ordered MgS₀.₅Se₀.₅ (P4̄m2) | HSE06+BSE | refractive index at 589 nm with excitons 2.330
ordered Mg₀.₅Zn₀.₅Se (P3m1), at 3 GPa | HSE06+BSE | refractive index at 589 nm with excitons 2.651
MgSiO₃ (R32), at 2 GPa | G0W0+BSE | refractive index at 589 nm with excitons 1.740; vs expt.: MgSiO3 (phase not stated) at ambient pressure: refractive index 1.65 (at 589 nm)
ordered Mg₀.₅Zn₀.₅S (I4̄2d) | HSE06+BSE | refractive index at 589 nm with excitons 2.382
Ba2GeSiN4 (I-4) | HSE06+BSE | refractive index at 589 nm with excitons 2.518
CaGe4O9 (C2), +1% biaxial strain in the (010) plane, other dimensions held | HSE06+BSE | refractive index at 589 nm with excitons 1.881
CdHfO₃ (R3̄) | HSE06+BSE | refractive index at 589 nm with excitons 2.192
ordered Na₀.₅Li₁.₅Se (P4̄m2), same cell size and shape as NaLi₃S₂ | HSE06+BSE | refractive index at 589 nm with excitons 2.365
AlB3N4 (P-43m), -1.5% uniaxial strain along [111] | HSE06+BSE | refractive index at 589 nm with excitons 2.144
post-perovskite CaSnO₃ | HSE06+BSE | refractive index at 589 nm with excitons 2.044
wurtzite MgTe (P63mc) | HSE06+BSE | refractive index at 589 nm with excitons 2.741
CsCaBr₃ (P4/mbm) | G0W0+BSE | refractive index at 589 nm with excitons 1.786
Ba2MgTeO6 (Fm-3m) | HSE06+BSE | refractive index at 589 nm with excitons 2.006
La4Lu2O9 (P-3m1) | HSE06+BSE | refractive index at 589 nm with excitons 2.172
cubic Tl2SiF6 (Fm-3m) | HSE06+BSE | refractive index at 589 nm with excitons 1.778; vs expt.: refractive index 1.546 (powder, at 589 nm, grain immersion in white light)
CaAl₂O₄ (P2₁/m) | HSE06+BSE | refractive index at 589 nm with excitons 1.842; vs expt.: CaAl2O4 (P21/c): refractive index 1.643 (at 589 nm)
ordered Ba₀.₅Ca₀.₅S (R3̄m) | HSE06+BSE | refractive index at 589 nm with excitons 2.444
8H-SiC (P6₃mc), +1.5% uniaxial deformation along [11̄00] | HSE06+BSE | refractive index at 589 nm with excitons 2.733; vs expt.: unstrained SiC (2H, P63mc): refractive index 2.6686 (at 500 nm)
Mg2SiO4 (Cmc21) | HSE06+BSE | refractive index at 589 nm with excitons 1.799; vs expt.: Mg2SiO4 (forsterite): refractive index 1.67 (at 589 nm, single value for birefringent crystal)
ordered Hf₀.₅Zr₀.₅GeO₄ (I4̄m2) | HSE06+BSE | refractive index at 589 nm with excitons 2.113
LiI (P3̄m1), +1% uniaxial deformation along [11̄00] | HSE06+BSE | refractive index at 589 nm with excitons 2.041; vs expt.: unstrained LiI (Fm-3m): refractive index 1.96 (at 470 nm, Eu-activated)
ordered Mg₀.₇₅Zn₀.₂₅O (Cmmm), at 6 GPa | HSE06+BSE | refractive index at 589 nm with excitons 1.893
AlB2N3 (P3m1), +1% uniaxial strain along [11-20], other dimensions held | HSE06+BSE | refractive index at 589 nm with excitons 2.263
NiAs-type MgSe (P6₃/mmc) | HSE06+BSE | refractive index at 589 nm with excitons 2.794; vs expt.: MgSe (phase not stated): refractive index 2.44 (at 589 nm)
Na₂TaBiO₆ (R3), under biaxial strain of +0.8% in the (0001) plane | HSE06+BSE | refractive index at 589 nm with excitons 2.508
CaMgS₂ (P4/mmm) | HSE06+BSE | refractive index at 589 nm with excitons 2.491
Li₂PbGeS₄ (I4̄2m) | G0W0+BSE | refractive index at 589 nm with excitons 3.136
GaAl2N3 (Immm), at 2 GPa | HSE06+BSE | refractive index at 589 nm with excitons 2.430; vs expt.: GaAl2N3 (alloy, P63mc): refractive index 2.211 (film, along c, prism coupling at 632.8 nm)
tetragonal ZrO₂ | HSE06+BSE | refractive index at 589 nm with excitons 2.321; vs expt.: ZrO2 (tetragonal, P42/nmc): refractive index 2.05 (film, visible region, approximate)
ordered Mg₀.₅Cd₀.₅Al₂O₄ (F4̄3m) | HSE06+BSE | refractive index at 589 nm with excitons 1.864
SnHfSiGeO₇ (P1) | HSE06+BSE | refractive index at 589 nm with excitons 2.197
ordered Ba₀.₅Sr₀.₅HfO₃ (R3), at 5 GPa | HSE06+BSE | refractive index at 589 nm with excitons 2.044